Computed values

Within PBEsol, MoSiC$_{2}$(11$\bar{2}$0) [P6$_{3}$mc] (6.2 Å film) is found to have an electron affinity of 4.80 eV.
Within BLYP, CuZrSi$_{2}$ [P4/nmm] is found to have an electronic density of states near the Fermi level (within about 0.4 eV) of 0.421 states/eV per atom.
Ni$_{4}$Pt(100) [C2/m] (7.2 Å film) was studied in PBEsol, where its electronic density of states near the Fermi level (within about 0.2 eV) equals 1.727 states/eV per atom, its spin polarisation near the Fermi level equals -72.61 % and its maximum spin magnetic moment on a single atom equals 0.741 μB.
Within r²SCAN, TiN(001) (8.4 Å film) is found to have a work function of 2.65 eV. Experimentally, TiN (Fm-3m) has a work function of 4.7 eV.
A 2D slab of CdCaBr$_{4}$ [P2/m] (1 layer) was studied in PBE+D3(BJ), where its mean nearest-neighbor separation equals 2.826 angstrom, its vertical distance between the top and bottom atoms equals 3.228 angstrom, its a-axis length equals 4.098 angstrom and its lattice parameter b equals 7.062 angstrom.
ordered SrZr$_{0.5}$Ti$_{0.5}$O$_{3}$(100) [I4/m] (8.3 Å film) was studied in LDA, where its mean nearest-neighbor separation equals 2.022 angstrom, its film thickness (nucleus to nucleus) equals 7.524 angstrom and its smallest interatomic separation equals 1.749 angstrom.
HfSi$_{3}$O$_{8}$ [C2] was studied in vdW-DF, where its average volume per atom equals 16.3 Å3/atom.
ordered Hf$_{0.5}$Ti$_{0.5}$O$_{2}$(110) [Pmc2$_{1}$] (10.7 Å film) was studied in HSE03, where its electron affinity equals 3.87 eV.
barite-type BaSeO$_{4}$(100) (4.6 Å film) was studied in MACE-MPA-0 (machine-learned potential), where its surface formation energy equals 0.40 J/m^2.
Within PBE, the (001) surface of Fe [Fm-3m] (13.6 Å film) (remark: doubtful) is found to have an electronic density of states near the Fermi level (within about 0.2 eV) of 1.903 states/eV per atom.
An As-on-Te substitution in ordered Cd$_{0.75}$Zn$_{0.25}$Te [P$\bar{4}$3m] (1 in 16) was studied in PBE, where its a-axis length equals 6.453 angstrom, its mean distance between the dopant and its 4 nearest neighbours equals 2.574 angstrom and its volume change per atom equals -1.544 %.
Al$_{6}$PSb$_{5}$ [Pm] was studied in PET-OMat-S (machine-learned potential), where its polycrystalline transverse sound velocity equals 2.753 km/s and its Debye temperature from elastic constants equals 298.4 K.
A neutral Ga vacancy defect in ordered Ga$_{0.5}$Al$_{1.5}$O$_{3}$ [R3] (40-atom cell) was studied in PBE+D3, where its calculated widest band gap in the vicinity of the Fermi level equals 4.266 eV and its calculated gap between the highest occupied and lowest unoccupied levels equals 0.000 eV. In experiments on Ga0.5Al1.5O3 (alloy, R-3c), the band gap is 7.88 eV (film, XPS energy-loss onset).
A neutral Bi-on-Sb antisite defect in a sheet of BiSnSbTe$_{4}$ (28-atom cell) was studied in PBE, where its electron affinity equals 4.31 eV.
A sheet of 2H-WSSe [P63mc] (2 layers) was studied in LDA (remark: doubtful), where its electron affinity equals 3.59 eV.
Within LDA, Si is found to have an average volume per atom of 19.6 Å3/atom. In experiments on Si (Fd-3m), the volume is 20.02 Å³/atom (diffraction).
Within optB86b-vdW, Cl substituting for C in a sheet of YCI (25% Cl) (remark: doubtful) is found to have a work function of 4.66 eV.
A C-on-As substitution in ordered LiZnAs$_{0.25}$P$_{0.75}$ [P$\bar{4}$3m] (1 in 4) was studied in PBE, where its calculated widest band gap in the vicinity of the Fermi level equals 1.177 eV and its calculated gap between the highest occupied and lowest unoccupied levels equals 0.000 eV.
Within PBE0, a neutral W vacancy defect in 2H-WSe$_{2}$ (under +2.4% of biaxial strain in the (0001) plane, 24-atom cell) (remark: doubtful: the moment doesn't fit the electron count, so bands are partly filled on this k-mesh) is found to have a cell spin magnetic moment of 1.5 μB and a maximum spin magnetic moment on a single atom of 0.178 μB.
The (110) surface of NaLiCl2 [P4/mmm] (13.4 Å film) was studied in HSE06, where its ionization potential equals 7.68 eV.
Within r2SCAN+D3(BJ), ordered W$_{0.25}$Mo$_{0.75}$Se$_{2}$ [P$\bar{6}$m2] is found to have a calculated widest band gap in the vicinity of the Fermi level of 0.982 eV and a calculated gap between the highest occupied and lowest unoccupied levels of 0.982 eV.
Within PET-OMat-S (machine-learned potential), BaHfSbBi(11$\bar{2}$0) [R3m] (4.4 Å film) is found to have a surface formation energy of 0.39 J/m^2.
wurtzite AgBr(11$\bar{2}$0) (8.7 Å film) was studied in PBEsol, where its ionization potential equals 6.06 eV. In the lab, AgBr (Fm-3m) shows an ionisation energy of 6 eV (p-type).
Within HSE06@PBE, ordered In$_{0.5}$Ga$_{0.5}$Se [Cm] is found to have a calculated smallest direct gap of 1.100 eV.